First-principles data

Q: What does r2SCAN meta-GGA give for HgCd(SCN)4 [I-4]?
A: The elastic constant (C11) is 25.3 GPa, the elastic constant (C12) is 9.0 GPa, the elastic constant (C13) is 5.6 GPa, the elastic constant (C33) is 7.7 GPa, the elastic constant (C44) is 4.7 GPa and the elastic constant (C66) is 2.7 GPa.

Task: estimate the r2SCAN+rVV10 result for Gd4Sb3 [I-43d].
Answer: shear modulus 37.3 GPa, Young's modulus 95.0 GPa, Poisson ratio 0.27, density 8.30 g/cm³, hydrostatic bulk modulus 69.4 GPa and universal anisotropy index 0.30

Task: estimate the r2SCAN shifted to the HSE06 gap result for Dy3SmNa4S8 [R-3m].
Answer: refractive index at 589 nm (across c) 2.38 and refractive index at 589 nm (along c) 2.23

Q: What does r2SCAN+U give for VMn3O8 [Cmc2_1]?
A: The calculated least direct gap is 0.96 eV.

Task: estimate the HSE06 hybrid DFT result for tetragonal spinel zinc germanate.
Answer: calculated band gap 3.74 eV
When Zn2GeO4 (R-3) is measured, the band gap is 4.4 eV (powder, diffuse reflectance).

Q: What does r2SCAN meta-GGA give for CdCu2Sc3 [P4/mmm]?
A: The interband ε2 (0.5 eV) is 48, the interband ε2 (0.75 eV) is 20, the interband ε2 (1 eV) is 11, the interband ε2 (1.25 eV) is 9.4, the interband ε2 (1.5 eV) is 11 and the interband ε2 (2 eV) is 9.4.

Task: estimate the r2SCAN meta-GGA result for YCoSi [P4/nmm].
Answer: states at the Fermi level per eV per atom of its element (Y 4d) 0.54, states at the Fermi level per eV per atom of its element (Co 3d) 0.44 and states at the Fermi level per eV per atom of its element (Si 3p) 0.26

Task: estimate the r2SCAN meta-GGA result for NbZrBi3O9 [P2_1].
Answer: hydrostatic bulk modulus 68.0 GPa

Task: estimate the r2SCAN meta-GGA result for La6CoRh2Pd [R3].
Answer: elastic constant (C15) 2.9 GPa

Task: estimate the r2SCAN meta-GGA result for AgPd4Y5 [P4/mmm].
Answer: permittivity at 633 nm (ε1) -5.4 and permittivity at 633 nm (ε2) 7.6

Q: What does r2SCAN meta-GGA give for Pd3BBi [Pm-3m]?
A: The interband ε2 (0.5 eV) is 19, the interband ε2 (0.75 eV) is 37, the interband ε2 (1 eV) is 22, the interband ε2 (1.25 eV) is 14, the interband ε2 (1.5 eV) is 13 and the interband ε2 (2 eV) is 12.

Q: What does r2SCAN+rVV10 give for BaAu3Bi [C2/m]?
A: The quadrupole coupling size (Bi) is 663 MHz and the highest NQR line (Bi) is 111 MHz.

Q: What does r2SCAN+U give for Pb3Cu3(PO4)4 [C2/c]?
A: The mean Bader charge (Pb) is 1.55 e, the mean Bader charge (Cu) is 1.31 e, the mean Bader charge (P) is 3.86 e and the mean Bader charge (O) is -1.50 e.

Q: What does r2SCAN meta-GGA give for Al3AgLa2 [P6_3/mmc]?
A: The width of hyperbolic range is 0.00 eV and the mean interband ε2 from 800 to 2500 nm is 43.

Q: What does HSE06 hybrid DFT give for CaLa2Te4 [P2/m]?
A: The calculated least direct gap is 1.34 eV, the calculated band gap with spin-orbit coupling is 1.09 eV and the calculated least direct gap with spin-orbit coupling is 1.09 eV.

Task: estimate the r2SCAN meta-GGA result for WNb6Ta2 [P-1].
Answer: interband ε2 (0.5 eV) 65, interband ε2 (0.75 eV) 19, interband ε2 (1 eV) 11, interband ε2 (1.25 eV) 11, interband ε2 (1.5 eV) 12 and interband ε2 (2 eV) 17